Simulation summary

crystal & symmetry & expt. & functional & volume per atom [A^3/atom] \\
\hline
rhombohedral Ag$_{3}$Al & R$\bar{3}$m & - & PET-OMAD-S (machine-learned potential) & 16 \\
Bi5SbSe3Te6 & Cm & - & rVV10 & 34 \\
orthorhombic Cs$_{2}$TlSb & Imm2 & - & PBEsol & 43 \\
CdSn3Se4 & P4/mmm & - & PET-MAD-S 1.6 (machine-learned potential) & 26 \\
trigonal PbGeTeO$_{6}$ & P312 & - & HSE06 & 14 \\
Sc8AgGa2 & C2/m & - & PBEsol & 21 \\
Ba2Ca2SbBiS & I4mm & - & r²SCAN & 36 \\
orthorhombic BaAu$_{3}$In$_{3}$ & Pmmn & - & PBEsol & 24 \\
monoclinic Sc$_{2}$Ni$_{2}$Si & C2/c & - & r²SCAN & 15 \\
monoclinic BeP$_{2}$ & C2/c & - & PET-OMAD-S (machine-learned potential) & 16 \\
KAuSeS & I4/m & - & r²SCAN & 26 \\
orthorhombic ZrPdGe & Pnma & - & PBEsol & 17 \\
tetragonal UNI & P4/nmm & volume = 24.43 Å³/atom (diffraction) & BEEF-vdW & 26 \\
ZnWO4 & P2/c & volume = 11.03 Å³/atom (diffraction) & PET-OMAD-S (machine-learned potential) & 11 \\
orthorhombic Ta$_{3}$Nb$_{2}$Au & Cmmm & - & SevenNet-l3i5 (machine-learned potential) & 18 \\
alpha-TiPt & - & TiPt (Pm-3m): volume = 16.26 Å³/atom (diffraction) & PBEsol & 15 \\